Calculated properties

Co3CaSiGe3O12 in R-3, no. 148 by PBEsol (remark: doubtful: the gap is so narrow that the bands may be inverted) -> effective mass of electrons 3.13 mₑ
Fe3Al in Fm-3m, -2.4% uniaxial strain along [111] by LDA (remark: doubtful) -> E_MCA (positive: easy axis, negative: easy plane) 0.014 meV per atom, uniaxial magnetocrystalline anisotropy constant Ku (positive for easy axis) 0.218 MJ/m³, orbital moment m_orb of the most strongly magnetic element 0.016 μ_B, strain energy Es 8.593 meV per atom, axial stress under uniaxial loading (tensile positive) -11.34 GPa; vs experimental value: unstrained Fe3Al (Fe3Al-type ordered, Fm-3m): magnetic anisotropy constant = -0.019 MJ/m³ (80 K, K1, annealed, ordered)
antiperovskite InSc3N in Pm-3m, no. 221, under an applied pressure of 3 GPa by WC -> average volume per atom 16.8 Å^3/atom; vs experimental value: InSc3N (Pm-3m) at ambient pressure: volume = 17.60 Å³/atom (diffraction)
Sn2VS6 in R-3, no. 148, at the lattice parameters of NbSn2S6 by PBEsol+DMFT -> largest long-lived d-shell local moment in the paramagnetic state 0.578 μ_B, max. instantaneous d moment 1.839 μ_B, quasiparticle mass renormalisation 1.448
Sr2CuAuO4 in C2/m by HSE06 -> theoretical direct band gap 2.858 eV
D022 TaPd3 in I4/mmm, +0.5% biaxial strain in the (110) plane by SevenNet-l3i5 (machine-learned potential) -> average volume per atom 15.7 Å^3/atom; vs experimental value: unstrained TaPd3 (I4/mmm): volume = 15.01 Å³/atom (diffraction)
PdBaS3 in P6_3/mmc, no. 194 by MACE-MPA-0 (machine-learned potential) -> formation enthalpy -0.90 eV per atom
β-MnB, (010)-plane biaxial strain: +1.5% by r²SCAN -> electronic density of states near the Fermi level (within about 0.2 eV) 0.237 states/eV per atom, spin polarization near the Fermi level -25.82 %, largest local spin magnetic moment μ_spin 2.333 μ_B, strain energy Es 5.732 meV per atom, average in-plane stress (σxx + σyy)/2 (tensile > 0) 7.358 GPa